Computed values

## quartz-type gallium orthophosphate, biaxial ε∥ = +0.75%, (0001) plane
DFT (PBE) results
ε⊥ (normal to the (0001) plane): -0.377 %

## monoclinic Sn2HfGeN4 (Cm, monoclinic)
HSE06@PBE results
calculated lowest direct band-gap energy E_dir: 2.135 eV

## orthorhombic SbInS2Te (Imm2, orthorhombic)
DFT (PBE) results
volume per atom: 34.5 Å^3/atom

## hexagonal molybdenum monophosphide (MoP) (P-6m2, hexagonal), at 2.5 GPa
rSCAN results
volume per atom: 14.2 Å^3/atom
measured: MoP (P-6m2) at ambient pressure: volume 14.35 Å³/atom (diffraction)

## Ag4PdNiSn2 (Pm), -2% biaxial strain in the (001) plane
DFT (PBEsol) results
volume per atom: 16.5 Å^3/atom

## Hg2SbI (P-6m2), at 0.5 GPa
WC results
N(EF): 0.508 states/eV per atom
Fermi-surface average of vF: 6.501 10⁵ m/s

## monoclinic Cd3STe2 (Cm, monoclinic), biaxial ε∥ = -2.4%, (001) plane
DFT (PBE) results
strain energy Es: 8.214 meV atom⁻¹
⟨σ∥⟩ (tension positive): -1.625 GPa

## rhombohedral MgCdO2 (R-3m, rhombohedral), using the MgZnO2 cell parameters
DFT (PBEsol) results
calculated lowest direct band-gap energy E_dir: 2.822 eV

## tetragonal PbSrTa2O6 (P4/mmm, tetragonal)
DFT (PBE) results
remark: doubtful
average DOS within approximately ±0.2 eV of the Fermi level: 0.366 states/eV per atom

## orthorhombic LiSb2 (Cmcm, orthorhombic)
r²SCAN+D3(BJ) results
average DOS within approximately ±0.2 eV of the Fermi level: 0.332 states/eV per atom

## stishovite (silicon dioxide)
CHGNet 0.3.0 (machine-learned potential) results
volume per atom: 8.0 Å^3/atom
measured: volume 7.77 Å³/atom (diffraction)

## WS2 (P-3m1), at 3 GPa
PET-OMat-S (machine-learned potential) results
remark: doubtful: it includes the strain energy of another functional's geometry
H − H(R3m): 271.0 meV atom⁻¹

## orthorhombic CoPt2Ni (Pmmm, orthorhombic)
DFT (PBEsol) results
remark: doubtful: it includes the strain energy of another functional's geometry
formation energy per atom: -0.06 eV/atom

## Ga3AlN4 (Pm), -2% biaxial strain in the (001) plane
PBE0@PBE results
calculated band gap: 4.31 eV
measured: Al0.25Ga0.75N (alloy): optical gap 4.2 eV (film, nanostructure, 10 K, approximate absorption edge, waveguide layer in GaN quantum dot heterostructure, photoluminescence excitation)

## trigonal CoIr3Ni2Si3 (P3m1, trigonal)
vdW-DF-C09 results
calculated band gap: 0.00 eV

## GeHf3C3Sn (P3m1)
DFT (PBE) results
formation energy per atom: 0.09 eV/atom

## rhombohedral Al3Ga2Sb3As2 (R3m, rhombohedral)
PET-OMat-S (machine-learned potential) results
frequency of the lowest Γ-point optical mode (negative values denote imaginary frequencies): 36.61 1/cm

## InGaSSe, two-dimensional structure, both in-plane lattice constants changed by +3%
PET-OMat-S+D3(BJ) (machine-learned potential) results
strain energy Es: 13.11 meV atom⁻¹
average in-plane stress (tensile positive): 2.072 N/m

## orthorhombic CaMg3H8 (Immm, orthorhombic), at 4.5 GPa
MACE-MPA-0 (machine-learned potential) results
volume per atom: 10.4 Å^3/atom

## orthorhombic CdCoF4 (Cmmm, orthorhombic)
mBJ results
calculated band gap: 4.79 eV

## tetragonal HfZr2MoO8 (P-4m2, tetragonal)
DFT (r2SCAN) results
total magnetic moment per atom: 0.17 μB/atom

## rhombohedral Ta5NbN6 (R3, rhombohedral), at 3 GPa
DFT (PBE) results
average DOS within approximately ±0.4 eV of the Fermi level: 0.253 states/eV per atom

## tetragonal GaAlP2 (P-4m2, tetragonal)
DFT (PBE) results
Debye temperature from elastic wave velocities: 472.8 K

## tetragonal Al2AsN (P4/mmm, tetragonal), ε = -4.5% along [100], all other strain components zero
PET-MAD-S 1.6 (machine-learned potential) results
strain energy Es: 25.20 meV atom⁻¹
uniaxial stress (tension positive): -13.48 GPa

## monoclinic Co3Pt2 (C2/m, monoclinic)
MACE-MPA-0 (machine-learned potential) results
Voigt–Reuss–Hill shear modulus: 101.7 GPa
VRH-averaged elastic modulus E: 266.5 GPa
polycrystalline Poisson's ratio ν (Hill average): 0.310
vL (polycrystal): 5.069 km/s
aggregate shear-wave velocity VS: 2.658 km/s
Debye temperature from elastic wave velocities: 375.7 K

## hexagonal Al2SeS (P6_3mc, hexagonal)
DFT-LDA results
formation energy per atom: -0.81 eV/atom

## hexagonal caesium sulphide (Cs2S) (P6_3/mmc, hexagonal)
DFT (r2SCAN) results
volume per atom: 38.4 Å^3/atom
measured: Cs2S (Pnma): volume 39.93 Å³/atom (diffraction)

## aluminium arsenide (AlAs), biaxial ε∥ = +1%, (001) plane
DFT (PBE) results
D_calc: 3.557 g cm⁻³
mean nearest-neighbour distance: 2.491 Å
min. As–1NN distance: 2.491 Å
distance from As to its farthest first-shell neighbor: 2.491 Å
ε⊥ (normal to the (001) plane): -0.954 %
measured: unstrained AlAs (F-43m): density 3.73 g/cm³ (300 K)

## trigonal WMoS2Se2 (P-3m1, trigonal), ε_[1-100] = +1%, uniaxial
PET-MAD-S 1.6+D3(BJ) (machine-learned potential) results
strain energy Es: 1.202 meV atom⁻¹
uniaxial stress (tension positive): 1.953 GPa

## orthorhombic WVO4 (Cmmm, orthorhombic)
DFT (PBEsol) results
total magnetic moment per atom: 0.34 μB/atom

## monoclinic Nb3AsP2 (Cm, monoclinic), Cm configuration, 42% heteroatomic pairs
DFT (r2SCAN) results
remark: doubtful: it includes the strain energy of another functional's geometry
total energy with respect to the Cm configuration with 25% unlike-atom pairs: 3.661 meV atom⁻¹

## monoclinic Ni3Au4 (Cm, monoclinic), FM
DFT (PBEsol) results
volume per atom: 14.2 Å^3/atom